SnGeSSe (Pm), neutral S vacancy defect (next to 2 Ge and 1 Sn), 32-atom cell / r²SCAN+rVV10 / computed width of the largest electronic gap close to EF 0.597 eV / computed ε(lowest unoccupied) − ε(highest occupied) 0.597 eV
cadmium aluminum gallium sulfide (CdAlGaS4) (I-4) / GGA-PBEsol / enthalpy of formation -0.84 eV atom⁻¹
Li2AgPb intermetallic (F-43m) / DFT-LDA / N(E) within ~0.2 eV of EF 0.266 states/eV per atom / mean Fermi speed 10.12 10⁵ m/s
2H-NbSe2, 2D form, 1 layer / r²SCAN+D3(BJ) / enthalpy of formation -0.89 eV atom⁻¹
Ir2Cu intermetallic (I4/mcm) / GGA-PBEsol / volume per atom 13.5 Å³ per atom
Fe3CoPdNi intermetallic (Amm2), (010) face, 5.6 Å film / GGA-PBE / net magnetization 1.94 Bohr magnetons per atom
LiBeBO3(010) (P-1), 7.9 Å film / GGA-PBE (remark: doubtful: it includes the strain energy of another functional's geometry) / surface energy per unit area 1.40 J/m2
scheelite-type BaWO4 / GGA-PBEsol / computed E_gap 4.61 eV
α-Li2O(111), 13.2 Å film / HSE06@PBE / computed E_gap 4.32 eV; vs experimental value: bulk Li2O (Fm-3m): band gap = 8.0 eV
I-Cu2WS4, 2D form, 3 layers / HSE / computed E_gap 2.37 eV; vs experimental value: bulk Cu2WS4 (I-42m): band gap = 2.1 eV (powder, diffuse reflectance)
In3Al3P2Sb4 (P3m1) / PET-OMat-S (machine-learned potential) / bulk modulus 47 GPa
SiV2MoO10 (P-4), 2D form, 2 layers / vdW-DF-C09 / cleavage energy 0.81 J/m2
Ag(001), 12.4 Å film / DFT-LDA (remark: doubtful: it includes the strain energy of another functional's geometry) / surface energy per unit area 1.25 J/m2; vs experimental value: Ag (Fm-3m): mean surface energy = 1.14 J/m² (crystal-vapor)
Ta2NbC2Si (I4mm) / GGA-PBE / enthalpy of formation -0.35 eV atom⁻¹
B11 ZrAg (P4/nmm) / GGA-PBEsol / enthalpy of formation -0.16 eV atom⁻¹
Al4PAsSb2 (R3m) / GGA-PBE / lattice parameter a 4.190 Å / lattice parameter c 41.13 Å / mass per unit volume 3.643 g cm⁻³ / average nearest-neighbor distance ⟨dNN⟩ 2.516 Å / minimum interatomic distance 2.390 Å